Computed values

r²SCAN+rVV10 predicts that In₂BeMg₃Li₂Te₈ (space group P1) has a bulk modulus of 34 GPa.
r2SCAN gives a (210) slab of erlichmanite (OsS₂) a surface energy of 1.80 J/m².
PBEsol predicts that In₂GeTe (space group P-4m2) has a volume of 32.2 Å³ per atom.
HSE06 predicts that Hf₃BiSi₃BO₁₆ (space group P-4m2) has a calculated band gap of 2.08 eV.
r2SCAN predicts that ZnNi₁₀V₃ (space group C2/m) has a volume of 11.0 Å³ per atom.
r2SCAN predicts that KTa6Si6N15 (space group P-62m) has a mean surface energy of the equilibrium shape of 0.85 J/m², a share of the equilibrium shape on its main form of face of 74 %, a flatness of the equilibrium shape of 5.25, an elongation of the equilibrium shape of 1 and a formation energy of a 5 nm particle of -1.131 eV per atom.
r2SCAN gives Pd₂Ta (space group Immm) a mean energy of a set of vacancies of 2.08 eV.
r²SCAN+U gives LiNi3W4O16 (space group P-1) a bulk modulus of 144 GPa.
r2SCAN predicts that B₆O₃N₄ (space group P31m) has a bulk modulus of 98 GPa.
r2SCAN predicts that Mo₃N₂ (space group R-3m) has a density of 9.36 g/cm³, an energy above competing phases of 13 meV/atom, a cohesive energy of 5.71 eV/atom and a states at Fermi level of 0.51 per eV per atom.
r²SCAN+rVV10 predicts that the TaInBe₂N₄(110) surface (space group I-42m) has a surface energy of 1.47 J/m².
r2SCAN predicts that Pb₃Pd₅ (space group Cmcm) has a density of 12.52 g/cm³, a cohesive energy of 3.88 eV/atom and a states at Fermi level of 0.499 per eV per atom.
r²SCAN+rVV10 gives Bi₃La₂Ba₂ (space group R-3m) an exfoliation energy of 34.3 meV/Å² and an exfoliation energy without the dispersion term of 25.2 meV/Å².
Measurements on WCaSr2O6 (P21/c) find a band gap of 3.51 eV (double perovskite, powder, optical gap quoted from earlier work). HSE06 gives WCaSr₂O₆ (space group P2₁/c) a calculated band gap of 4.66 eV.
r²SCAN+U gives V₄CoLiO₈ (space group Imm2) a net moment of 0.29 μB per atom.
r2SCAN predicts that Lu₃Ba₄NaH₆O₆ (space group R-3) has a shear modulus of 39 GPa and a Young's modulus of 98 GPa.